Calculated properties

| formula | symmetry | theory | mean atomic volume [Å³ per atom] | expt. |
|---|---|---|---|---|
| AgTaO3 | R3c | r²SCAN0 | 12.0 | volume = 12.10 Å³/atom (diffraction) |
| strontium gallium sulfide | No. 70 | r²SCAN0 | 23.5 | - |
| zinc blende gallium(III) antimonide | No. 216 | vdW-DF3-opt2 | 29.3 | - |
| bismuthinite (Bi2S3) | Pnma | rev-vdW-DF2 | 25.1 | volume = 24.91 Å³/atom (diffraction) |
| cubic zirconium monocarbide | - | DFT (PBEsol) | 12.7 | volume = 12.98 Å³/atom (298 K, diffraction) |
| rock salt NaCl | No. 225 | r²SCAN+rVV10 | 21.6 | volume = 21.99 Å³/atom (293 K, diffraction) |
| C-type lanthanum(III) oxide | - | rVV10 | 18.8 | volume = 18.62 Å³/atom (diffraction) |
| alpha-germanium | - | revPBE | 24.4 | volume = 22.63 Å³/atom (diffraction) |
| skutterudite CoAs3 | Im-3 | HSE06 hybrid DFT | 17.0 | volume = 17.20 Å³/atom (diffraction) |
| tetragonal pentavanadium trisilicide | - | DFT (PBEsol) | 12.7 | volume = 13.21 Å³/atom (diffraction) |
| perovskite OsNaO3 | - | rVV10 | 11.2 | - |
| Ru4PrP12 | No. 204 | r²SCAN+D4 | 15.4 | - |
| Mo3Ni2O8 | No. 186 | r²SCAN+U | 10.9 | - |
| antifluorite dipotassium telluride | - | HSE06 hybrid DFT | 45.7 | volume = 46.50 Å³/atom (diffraction) |
| stannite-type CCoTS | - | vdW-DF2 | 21.7 | volume = 19.63 Å³/atom (diffraction) |
| olivine ZnTm2S4 | - | r²SCAN+rVV10 | 22.8 | volume = 23.21 Å³/atom (diffraction) |